1. orthorhombic LaN (Cmcm): r²SCAN net moment 0.0 μB per atom
2. hexagonal AsNiSc (P-62m): r²SCAN net moment 0.0 μB per atom
3. Mg2PtSi (P63/mmc): r²SCAN net moment 0.0 μB per atom
4. KH4F5 (P4/nbm): r2SCAN+rVV10 net moment 0.0 μB per atom
5. rhombohedral CrCl3 (R-3): r2SCAN+rVV10 (remark: the magnetic order is undecided) net moment 0.8 μB per atom [observed: saturation moment per atom = 0.72 μB (in a saturating field, magnetometry)]
6. orthorhombic AlO4Sb (Cmmm): r²SCAN net moment 0.0 μB per atom
7. tetragonal CdCu2I4 (I-42m): r2SCAN+rVV10 net moment 0.0 μB per atom
8. tetragonal Cu4Se3Tl (P4/mmm): r2SCAN+rVV10 net moment 0.0 μB per atom
9. tetragonal ClNTh (P4/nmm): HSE06 net moment 0.0 μB per atom
10. monoclinic Ag2O2Pb (C2/c): r²SCAN net moment 0.0 μB per atom
11. B2 LuRh: r2SCAN+rVV10 net moment 0.0 μB per atom
12. tetragonal BrEu2O2 (I4/mmm): r²SCAN (remark: the magnetic order is undecided) net moment 2.6 μB per atom
13. tetragonal AlB2Mo2 (P4/mbm): r²SCAN net moment 0.0 μB per atom
14. Ca3CoScO6 (R-3c): r2SCAN+U net moment 0.0 μB per atom
15. tetragonal CsCu4Se3 (P4/mmm): PBE net moment 0.0 μB per atom
16. tetragonal As2Co2La (I4/mmm): r²SCAN net moment 0.4 μB per atom [observed: net moment = 0.176 μB/atom (with 1.98 Co atoms per formula unit, at 10 K, from the magnetisation in a field, on a polycrystal)]
17. cubic Ba2PdTl (Fm-3m): r²SCAN net moment 0.0 μB per atom
18. trigonal CeO6Th2 (P-3m1): PBEsol net moment 0.0 μB per atom
19. monoclinic Cs2O2Pb (P2_1/c): r2SCAN+rVV10 net moment 0.0 μB per atom
20. PtAl12 (Cmmm): r²SCAN net moment 0.0 μB per atom
21. NaDyCl4 (P2/c): r2SCAN+rVV10 (remark: 4f moments left out) net moment 0.0 μB per atom
22. rhombohedral CoO3Rh (R3c): r²SCAN net moment 0.0 μB per atom
23. monoclinic Br6LuNa3 (P2_1/c): r2SCAN+rVV10 net moment 0.0 μB per atom
24. monoclinic Cu2HfTe3 (C2/m): r2SCAN+rVV10 net moment 0.0 μB per atom
25. cuprostibite (Cu2Sb): PBE net moment 0.0 μB per atom
26. tetragonal Al8Cu4Th (I4/mmm): r²SCAN net moment 0.0 μB per atom
27. hexagonal CuGeLa (P6_3/mmc): r²SCAN net moment 0.0 μB per atom
28. orthorhombic Cd2S3Zn (Cmc2_1): r2SCAN+rVV10 net moment 0.0 μB per atom
29. trigonal CSb2Ta2 (P-3m1): r²SCAN net moment 0.0 μB per atom
30. hexagonal Au3BaSi3Th2 (P-6m2): PBE net moment 0.0 μB per atom
31. SmNi4Sb (Cmmm): r²SCAN (remark: 4f moments left out; the magnetic order is undecided) net moment 0.1 μB per atom
32. PbLu2Se4 (Pnma): r2SCAN+rVV10 net moment 0.0 μB per atom